- YScPd (Pnma), (001)-oriented surface, 12.5 Å thick: r²SCAN work function 2.79 eV
- Hf3Ti2In, (010) slab, approximately 13 Å in thickness, {110}-oriented in the parent tetragonal frame, aluminum in place of the outermost titanium: HSE06 calculated band gap 0.00 eV
- ordered Cd0.5Zn0.5S (Pmn21), (110)-oriented surface, 10.2 Å thick: r²SCAN electron affinity 3.93 eV
- Pt4Pd5Ge4 (P-1): vdW-DF3-opt1 density of states within about 0.4 eV of the Fermi level 0.347 states/eV per atom
- rhombohedral arsenic telluride: rev-vdW-DF2 calculated gap between filled and empty levels 0.074 eV
- H4MnSOCl2 (C2): rev-vdW-DF2 largest spin moment on one atom 4.435 μB
- KScSe2 (R3m), (11-20)-oriented surface, 13.8 Å thick: optB88-vdW ionization potential 4.48 eV
- NbPdZn2, (110) slab, approximately 8 Å thick, indexed in the ordered unit cell, with Ti on the outermost Nb sites: BLYP density of states within about 0.2 eV of the Fermi level 0.781 states/eV per atom, spin polarisation near the Fermi level -2.19 %, largest spin moment on one atom 0.738 μB
- BaScCuS3 (Cmcm), As substituting for S (6-fold site), 1 in 18: HSE06 calculated widest gap near the Fermi level 1.460 eV, calculated gap between filled and empty levels 0.000 eV [experiment: undoped BaScCuS3 (Cmcm): band gap = 2.06 eV (powder, diffuse reflection spectroscopy)]
- CoPd2 (Immm): PBEsol+DMFT largest lasting moment of a d shell in the paramagnet 1.864 μB, largest instantaneous moment of a d shell 1.988 μB
- mercury sulfide (Cmc21): r²SCAN bulk modulus 58 GPa [experiment: HgS (phase not stated): bulk modulus = 68.6 GPa]
- bcc tungsten: HSE06 density of states within about 0.4 eV of the Fermi level 0.330 states/eV per atom, shear modulus (Hill average) 173.7 GPa, Young's modulus (Hill average) 443.8 GPa, elastic constant C11 584.8 GPa, elastic constant C12 205.5 GPa, elastic constant C44 163.9 GPa [experiment: shear modulus = 161 GPa (approximate value), Young's modulus = 410 GPa (bcc), C11 = 501 GPa (cubic, single crystal, 293 K), C12 = 198 GPa (cubic, single crystal, 293 K), C44 = 160.7 GPa (single crystal, 300 K, adiabatic)]